Benchmark for C16H13N3O3 (R3)

### Volume
| source | value | notes |
|---|---|---|
| r²SCAN+rVV10 | 9.69 Å³/atom | calculated |
| experiment | 10.04 Å³/atom | 125 K, diffraction |